Ga6P5As (Cm), neutral Ga vacancy (site 3 of 6), 36-atom cell; PBE+D3(BJ) (remark: doubtful: the moment doesn't fit the electron count, so bands are partly filled on this k-mesh); total spin moment ms of the cell: 0.530 μ_B; maximum local spin moment: 0.052 μ_B
Ge3Sn (R3m); PET-OMAD-S (machine-learned potential); formation energy from the elements: 0.0 eV atom⁻¹
Pb4SnTe5 (R-3m), (11-20) surface, 4.5 Å film; DFT-r2SCAN; average nearest-neighbor distance ⟨dNN⟩: 3.016 Å; distance between the top and bottom atomic planes of the slab: 2.401 Å; smallest interatomic separation: 2.943 Å
α-SeSn (Pnma), 2D form, 1-layer; r2SCAN+rVV10; E_vac − E_CBM: 3.3 eV; vs expt.: SeSn (orthorhombic (GeS-type, Pnma)): electron affinity 4.03 eV ((100) face, photoemission plus optical absorption)
Fe6Mn (C2/m), (100)-oriented surface, thickness t = 4.4 Å; DFT-PBEsol; computed band gap: 0.0 eV
α-ClCs, barium atom occupying a cesium lattice site (Ba_Cs), x_Ba = 25%; DFT-PBE (remark: doubtful: the moment doesn't fit the electron count, so bands are partly filled on this k-mesh); total spin moment ms of the cell: 0.594 μ_B; maximum local spin moment: 0.170 μ_B
baddeleyite-type O2Ti (P21/c), (100)-oriented surface, thickness t = 9.4 Å; DFT-PBEsol; average nearest-neighbor distance ⟨dNN⟩: 1.867 Å; distance between the top and bottom atomic planes of the slab: 8.700 Å; smallest interatomic separation: 1.775 Å
HgPbSeTe (P63mc), 2D form, 1-layer; PBEsol+D3(BJ) (remark: doubtful); E_vac − E_CBM: 5.3 eV
Al2PAs (Pmn21); HSE03; computed largest gap near EF: 1.863 eV; computed ε(lowest unoccupied) − ε(highest occupied): 1.863 eV
GeMoSi (I4mm), neutral germanium antisite on the molybdenum site (Ge_Mo), 27-atom supercell, referenced to the pure elements; DFT-r2SCAN (remark: doubtful: it includes the strain energy of another functional's geometry); formation enthalpy: 5.2 eV
NTi (I4/mmm), at a (001) biaxial strain of -4.5%; DFT (LDA); lattice parameter a: 2.821 Å; unit-cell parameter c: 4.252 Å
AlInP2 (P-4m2), at a (001) biaxial strain of -1%; DFT-PBEsol; lattice parameter a: 3.970 Å; unit-cell parameter c: 11.44 Å
MnP-type NiSi (Pnma), (100) surface, 7.6 Å film; DFT-PBEsol; density of states N(E) averaged over approximately EF ± 0.2 eV: 0.568 states/eV per atom
PdTaNbS6 (Cm); PBE+D3(BJ); atomic volume: 19 Å³ per atom
AlVC2 (P63mc), (10-10) surface, 11.4 Å film; DFT-PBEsol (remark: doubtful); work function: 5.2 eV
InO3Sc (P3m1), (11-20)-oriented surface, thickness t = 8.4 Å; DFT-HSE06; E_vac − E_CBM: 3.3 eV